Computed values

Q: What does r2SCAN give for Sr2TeCl2 (space group P-3m1, trigonal)?
A: The magnetic moment is 0.0 μB/atom.

Task: estimate the r²SCAN+rVV10 result for olivine-type Ca2SnS4.
Answer: magnetic moment 0.0 μB/atom

Task: estimate the r2SCAN result for NaTl2InF6 (space group Fm-3m, cubic).
Answer: magnetic moment 0.0 μB/atom

Task: estimate the r2SCAN result for Pd2MnSn (space group Fm-3m, cubic).
Answer: magnetic moment 1.1 μB/atom
Experimentally, it has a saturation moment per atom of 1.06 μB (L21, spontaneous magnetisation at 4.2 or 5 K).

Q: What does HSE06 give for Li4Fe3AlO8 (space group P-4m2, tetragonal)?
A: The magnetic moment is 0.0 μB/atom.

Task: estimate the r²SCANh result for ScInS3 (space group Fddd, orthorhombic).
Answer: magnetic moment 0.0 μB/atom

Q: What does rev-vdW-DF2 give for TlOH·H2O (space group P2_1/c, monoclinic)?
A: The magnetic moment is 0.0 μB/atom.

Q: What does r²SCAN+rVV10 give for Bi2(SeO3)2(SeO4) (space group C2/c)?
A: The magnetic moment is 0.0 μB/atom.

Q: What does r2SCAN give for Zr6RhTe2 (space group P-62m, hexagonal)?
A: The magnetic moment is 0.0 μB/atom.

Q: What does r2SCAN give for defect chalcopyrite MgGa2Se4?
A: The magnetic moment is 0.0 μB/atom.

Task: estimate the r2SCAN result for V5S8 (space group C2/m).
Answer: magnetic moment 0.0 μB/atom

Q: What does r2SCAN give for CaWO4 (space group I4_1/a, tetragonal)?
A: The magnetic moment is 0.0 μB/atom.

Q: What does r2SCAN give for Li2W2O7 (space group P-1, triclinic)?
A: The magnetic moment is 0.0 μB/atom.

Q: What does r2SCAN give for SrV2O5 (space group Pmmn, orthorhombic)?
A: The magnetic moment is 0.0 μB/atom.

Task: estimate the r2SCAN result for Mg3Se2S (space group P-3m1, trigonal).
Answer: magnetic moment 0.0 μB/atom

Task: estimate the r²SCAN+rVV10 result for CuIn2AsTe2 (space group I-4m2, tetragonal).
Answer: magnetic moment 0.0 μB/atom

Q: What does HSE06 give for 3R-CuFeO2?
A: The magnetic moment is 1.2 μB/atom.
In the lab, CuFeO2 (R-3m) shows a saturation moment per atom of 1.25 μB (delafossite, rhombohedral, powder, in a saturating field, 8 K, pulsed-field magnetization).

Q: What does r²SCAN+U give for Li2MnWO6 (space group R3, rhombohedral)?
A: The magnetic moment is 0.0 μB/atom.

Q: What does r2SCAN give for Ca2NiSi (space group R3m)?
A: The magnetic moment is 0.0 μB/atom.

Task: estimate the r2SCAN result for YCo2Ga3 (space group P6/mmm, hexagonal).
Answer: magnetic moment 0.0 μB/atom

Q: What does r2SCAN give for Cr2Rh3 (space group Cmcm, orthorhombic)?
A: The magnetic moment is 0.0 μB/atom.

Q: What does r2SCAN give for Rb2S5 (space group P2_12_12_1, orthorhombic)?
A: The magnetic moment is 0.0 μB/atom.

Q: What does r2SCAN give for Mn3Si (space group I4/mmm)?
A: The magnetic moment is 0.3 μB/atom.

Q: What does r2SCAN give for Ti3O4 (space group I4/mmm)?
A: The magnetic moment is 0.0 μB/atom.